Simulation summary

At the hybrid DFT (HSE06) level, Sr2In2O5 (P4/mmm, No. 123) shows a computed Eg^dir of 2.696 eV.
At the DFT (PBEsol) level, Ga4As3P (P-43m) shows a ΔHf of -0.33 eV/atom.
According to hybrid DFT (HSE06), Ag2CdGeS2Te2 (Fmm2) has a computed Eg^dir of 0.661 eV.
At the SCAN level, W2ZnSi3 (P4mm) shows a density of states N(E) averaged over approximately EF ± 0.2 eV of 0.574 states/eV per atom.
According to HISS, iridium (+1.6% uniaxial strain along [110], other dimensions held) has a density of states N(E) averaged over approximately EF ± 0.2 eV of 0.648 states/eV per atom and a mean Fermi velocity ⟨vF⟩ of 10.06 10⁵ m/s.
According to TM, CdCuOS (P4/nmm) has a density of states N(E) averaged over approximately EF ± 0.2 eV of 0.252 states/eV per atom.
According to DFT (r2SCAN), Y2In2GaN5 (R-3m, No. 166) (-2.25% biaxial strain in the (10-10) plane) has a computed Eg^dir of 1.940 eV.
According to GW (G₀W₀@r2SCAN), In7P5As2 (R3m) has a computed Eg^dir of 0.812 eV.
According to hybrid DFT (HSE06), NaMgCuSe2 (P2/c, No. 13) (remark: doubtful: it includes the strain energy of another functional's geometry) has a ΔHf of -0.99 eV/atom.
According to rVV10, SnPtS3Te (P3m1, No. 156) has a cell volume per atom of 23.1 Å³ per atom.
At the r2SCAN+rVV10 level, HfZrS2Te2 (P3m1, No. 156) shows a ΔHf of -1.43 eV/atom.
At the DFT (PBEsol) level, AlTi5 (P-6m2) (at 10 GPa) shows a computed band gap Eg of 0.00 eV.
According to Stillinger-Weber (force field), Hg8S3SeTe4 (P3m1, No. 156) has a lowest q = 0 optical phonon frequency ν_opt (minus sign if imaginary) of 15.80 1/cm.
At the DFT (PBEsol) level, TlRbBi2S4 (C2, No. 5) shows an incompressibility of 19 GPa.
According to DFT (r2SCAN), MgCd2ZnTe4 (Pmm2) has a ΔHf of -0.68 eV/atom.
At the hybrid DFT (HSE06) level, Au2SnSb (R-3m, No. 166) (+1.5% biaxial strain in the (11-20) plane) shows a density of states N(E) averaged over approximately EF ± 0.2 eV of 0.384 states/eV per atom and a mean Fermi velocity ⟨vF⟩ of 11.07 10⁵ m/s.
At the PET-OMAD-S (machine-learned potential) level, MgCdZnSe3 (R3m) shows a shear modulus (VRH average) of 16.72 GPa, a Young's modulus (Voigt–Reuss–Hill average) of 45.30 GPa, an elastic tensor component C11 of 74.30 GPa, an elastic tensor component C12 of 41.66 GPa, an elastic tensor component C13 of 36.11 GPa and an elastic tensor component C33 of 91.22 GPa.
At the hybrid DFT (HSE06) level, TaVMoRu (P4mm, No. 99) shows a computed band gap Eg of 0.00 eV.
At the DFT (r2SCAN) level, Eu4SSe2Te (Cmmm, No. 65) shows a lowest q = 0 optical phonon frequency ν_opt (minus sign if imaginary) of 59.15 1/cm.
According to PET-MAD-S 1.6 (machine-learned potential), MgHgBe2Te4 (P3m1, No. 156) has a lowest q = 0 optical phonon frequency ν_opt (minus sign if imaginary) of 23.22 1/cm.
At the GFN1-xTB (tight binding) level, Ti4WV3C4 (R3m) shows a cell volume per atom of 11.2 Å³ per atom.
According to revM06, CdZnSeTe (P3m1, No. 156) has a computed band gap Eg of 2.53 eV.
At the DFT (PBEsol) level, OsRuAs4 (P2/m) (remark: doubtful) shows an average electron effective mass of 0.33 m_0.
At the DFT (r2SCAN) level, cadmium telluride (C2, No. 5) shows a cell volume per atom of 31.4 Å³ per atom. When CdTe (F-43m) is measured, the volume is 34.01 Å³/atom (diffraction).